When Li2SSeTe2Tl2 (C2, no. 5) is calculated with r²SCAN+D4, the average electron effective mass is 0.20 m₀. We ran SOGGA on NbO6SnSr2 (I4/m, no. 87) and found that its average DOS within approximately ±0.2 eV of the Fermi level is 0.192 states/eV per atom. We ran MACE-MPA-0 (machine-learned potential) on Ni6InSn (P-6m2) and found that its compression modulus is 158 GPa. Measurements on TaTe2 (C2/m) find a band gap of 0 eV (metallic, no gap). When 2H-tantalum(IV) telluride is calculated with r²SCAN+rVV10+SOC, the calculated band-gap energy is 0.0 eV. When AgAuPt2 (P2/m, no. 10) is calculated with r²SCAN+SOC, the average DOS within approximately ±0.2 eV of the Fermi level is 0.466 states/eV per atom and the average band velocity magnitude at EF is 6.119 10⁵ m/s. We ran SevenNet-0 (machine-learned potential) on CrGeZr (I4/mmm, no. 139) and found that its Γ-point frequency of the computational cell's topmost phonon branch is 316.5 cm⁻¹. We ran r²SCAN on lithium hexafluoroniobate (C2/m, no. 12) and found that its average volume per atom is 14 Å3/atom. When rock-salt yttrium monoantimonide is calculated with PET-OMAD-S (machine-learned potential), the modulus of rigidity (Hill average) is 35.28 GPa, the aggregate Young's modulus Y (VRH) is 90.24 GPa, the stiffness matrix element C11 is 160.8 GPa, the stiffness matrix element C12 is 21.62 GPa, the stiffness matrix element C44 is 21.56 GPa and the Γ-point frequency of the computational cell's topmost phonon branch is 169.2 cm⁻¹. We ran rVV10 on Al4Cl4SSe3 (P1, no. 1) (remark: doubtful) and found that its average electron effective mass is 0.44 m₀. We ran PBEsol on Al6PAs5 (C222) and found that its calculated smallest valence-to-conduction band gap at the same k-point is 1.328 eV. When tantalum diboride (I41/amd, no. 141) is calculated with MACE-MPA-0 (machine-learned potential), the lowest zone-center optical phonon frequency (negative if imaginary) is 155.9 cm⁻¹. We ran HSE06+D3(BJ) on CuLa2Zn (R3m, no. 160) (remark: doubtful: it relaxed to a cell whose proportions differ from the given one's by over 8%) and found that its average volume per atom is 23 Å3/atom. We ran r²SCAN on CuNbNiRu (Pmmm, no. 47) and found that its lattice constant a is 3.517 Å, its unit cell dimension b is 3.766 Å, its cell length c is 3.987 Å, its mass density is 9.943 g/cm3 and its ⟨dNN⟩ is 2.576 Å. When Ba2H8PdPt (C2/m, no. 12) is calculated with BLYP (remark: doubtful), the hole effective mass (harmonic mean over directions) is 1.666 m₀. We ran r²SCAN on Ca2O8Pb3 (C2/m, no. 12) (external pressure of 15 GPa) and found that its average volume per atom is 14 Å3/atom. We ran r²SCAN on GaInLa2 (P4/mmm, no. 123) and found that its lattice constant a is 3.840 Å, its cell length c is 7.831 Å, its mass density is 6.649 g/cm3 and its ⟨dNN⟩ is 3.316 Å. We ran LDA on GaInLa2O6 (R-3, no. 148) and found that its low-frequency dielectric constant is 45. When KBaI3 (Cmcm) is calculated with r²SCAN+rVV10+SOC, the average volume per atom is 46 Å3/atom. We ran r²SCAN on RbNbF3 (Pm-3m) (remark: doubtful: the cells may be in different spin or electronic states, so their differences needn't come from the stated change) and found that its formation energy is -2.3 eV/atom. We ran EAM (force field) on TiW4 (R-3m, no. 166) and found that its modulus of rigidity (Hill average) is 126.6 GPa, its aggregate Young's modulus Y (VRH) is 322.9 GPa, its stiffness matrix element C11 is 422.0 GPa, its stiffness matrix element C12 is 159.8 GPa, its stiffness matrix element C13 is 143.6 GPa and its stiffness matrix element C33 is 417.2 GPa. When Br2ClGaRb (P-1, no. 2) is calculated with PET-OMat-S (machine-learned potential), the compression modulus is 5 GPa. When AuNi7 (Fm-3m, no. 225) is calculated with EAM (force field), the compression modulus is 168 GPa. We ran rigid-ion Morse (force field) on GeO4Si (Cc, no. 9) ((001) plane strained biaxially by +0.8%) (remark: doubtful) and found that its average volume per atom is 19 Å3/atom. When Al3AsSb2 (P3m1, no. 156) ((0001) plane strained biaxially by -1.6%) is calculated with PET-MAD-S 1.6 (machine-learned potential), the mean κ_lat (T = 300 K) is 31.20 W/m-K, the lattice thermal conductivity perpendicular to the c axis at 300 K is 33.07 W/m-K, the c-axis κ_lat at 300 K is 27.45 W/m-K and the directionally averaged lattice thermal conductivity at 300 K without isotope scattering is 31.69 W/m-K.